DFT results

According to GGA-PBEsol, monoclinic Ti$_{2}$CN [C2/m] has a ΔH$_{f}$ of -1.46 eV per atom.
At the PET-OMAD-S (machine-learned potential) level, monoclinic RbGeCl$_{3}$ [P2$_{1}$/m] shows a ΔH$_{f}$ of -1.35 eV per atom.
According to DFT-LDA, monoclinic Li$_{3}$AlGa$_{2}$S$_{3}$Se$_{3}$ [Cm] (remark: doubtful: it includes the strain energy of another functional's geometry) has a ΔH$_{f}$ of -0.99 eV per atom.
According to SevenNet-0+D3(BJ) (machine-learned potential), Na2CeYSe4 [C2/m] has a ΔH$_{f}$ of -1.70 eV per atom.
According to GGA-PBEsol, orthorhombic AgPtGa$_{8}$ [C222] has a ΔH$_{f}$ of -0.15 eV per atom.
According to r2SCAN meta-GGA, cubic CsRbPtCl$_{6}$ [F-43m] has a ΔH$_{f}$ of -1.49 eV per atom.
At the GGA-PBEsol level, hexagonal MoP [P-6m2] (remark: doubtful: it includes the strain energy of another functional's geometry) shows a ΔH$_{f}$ of -0.76 eV per atom.
At the PET-OMAD-S (machine-learned potential) level, tetragonal KInS$_{2}$ [I-42d] shows a ΔH$_{f}$ of -0.93 eV per atom.
According to PBE+D3(BJ), a 2D sheet of monoclinic VSnS$_{2}$Se$_{2}$ [Pm] (number of layers: 1) has a ΔH$_{f}$ of -0.45 eV per atom.
According to GGA-PBEsol, Cs2AgInCl4F2 [I4/mmm] has a ΔH$_{f}$ of -1.73 eV per atom.
According to MACE-MPA-0 (machine-learned potential), orthorhombic ordered In$_{0.5}$Ga$_{0.5}$As$_{0.25}$Sb$_{0.75}$ [Amm2] has a ΔH$_{f}$ of -0.15 eV per atom.
At the PBE+D3(BJ) level, BiSb2AsSeTe5 [Cm] shows a ΔH$_{f}$ of -0.11 eV per atom.
At the GGA-PBE level, hexagonal MoAl$_{5}$ [P6$_{3}$22] (remark: doubtful: it includes the strain energy of another functional's geometry) shows a ΔH$_{f}$ of -0.24 eV per atom.
According to PET-OMAD-S (machine-learned potential), monoclinic ordered MgGe$_{0.5}$Si$_{0.5}$N$_{2}$ [Pc] has a ΔH$_{f}$ of -1.00 eV per atom.
At the DFT-LDA level, hexagonal ordered InSe$_{0.5}$S$_{0.5}$ [P6$_{3}$mc] (remark: doubtful: it includes the strain energy of another functional's geometry) shows a ΔH$_{f}$ of -0.53 eV per atom.
At the PET-OMat-S+D3(BJ) (machine-learned potential) level, monoclinic ordered In$_{0.5}$Al$_{0.25}$Ga$_{0.25}$Se$_{0.5}$Te$_{0.5}$ [Pm] shows a ΔH$_{f}$ of -0.39 eV per atom.
According to LAK, TaNbW2Si8 [P-1] (remark: doubtful: it includes the strain energy of another functional's geometry) has a ΔH$_{f}$ of -0.26 eV per atom.
According to GGA-PBE, tetragonal TiS$_{2}$ [P4$_{2}$/mnm] (remark: doubtful: it includes the strain energy of another functional's geometry) has a ΔH$_{f}$ of -1.18 eV per atom. As measured, TiS2 (P-3m1) has a formation enthalpy of -407 kJ/mol (powder, thermochemical tables of Kubaschewski et al.).
At the r2SCAN+D3(BJ) level, a 2D sheet of trigonal SiH [P-3m1] (number of layers: 1) shows a ΔH$_{f}$ of 0.08 eV per atom.
At the GGA-PBE level, tetragonal Ti$_{3}$Hf$_{2}$C$_{2}$N$_{3}$ [I4/mmm] shows a ΔH$_{f}$ of -1.38 eV per atom.
According to PW91, hexagonal MoPb$_{2}$ [P6$_{2}$22] (remark: doubtful: it includes the strain energy of another functional's geometry) has a ΔH$_{f}$ of 0.79 eV per atom.
At the DFT-LDA level, alpha-quartz GeO$_{2}$ [P3$_{2}$21] (remark: doubtful: it includes the strain energy of another functional's geometry) shows a ΔH$_{f}$ of -1.93 eV per atom. Experimentally, it has a formation enthalpy of -132.6 kcal/mol (hexagonal).
At the GGA-PBEsol level, TiWMo2Al12 [P-1] (remark: doubtful: it includes the strain energy of another functional's geometry) shows a ΔH$_{f}$ of -0.29 eV per atom.
According to rev-vdW-DF2, monoclinic ZrBr$_{4}$ [P2/c] has a ΔH$_{f}$ of -1.68 eV per atom. In the lab, ZrBr4 (cubic, Pa-3) shows a formation enthalpy of -760.7 kJ/mol (298 K).
At the r2SCAN meta-GGA level, BiSbSe3 [R3m] (remark: doubtful: it includes the strain energy of another functional's geometry) shows a ΔH$_{f}$ of -0.33 eV per atom.
According to r2SCAN+rVV10, orthorhombic ordered YRe$_{2}$Si$_{0.5}$Ge$_{0.5}$C [Amm2] (remark: doubtful: it includes the strain energy of another functional's geometry) has a ΔH$_{f}$ of -0.46 eV per atom.
At the DFT-LDA level, BiInSb2Te6 [Cm] (remark: doubtful: it includes the strain energy of another functional's geometry) shows a ΔH$_{f}$ of -0.17 eV per atom.
According to DFT-LDA, monoclinic ordered Hf$_{0.5}$Ti$_{0.5}$SSe [P2/m] (remark: doubtful: it includes the strain energy of another functional's geometry) has a ΔH$_{f}$ of -1.39 eV per atom.
At the PBE+D3(BJ) level, bulk Janus 3R-MoSSe shows a ΔH$_{f}$ of -0.84 eV per atom.
According to PET-OMAD-S (machine-learned potential), tetragonal Nb$_{3}$C$_{2}$ [P4/mbm] has a ΔH$_{f}$ of -0.30 eV per atom.
According to GGA-PBEsol, monoclinic BaLaBiCl$_{8}$ [C2] has a ΔH$_{f}$ of -1.96 eV per atom.
At the PBE+D3(BJ) level, a 2D sheet of epsilon-GaSe (number of layers: 1) shows a ΔH$_{f}$ of -0.50 eV per atom.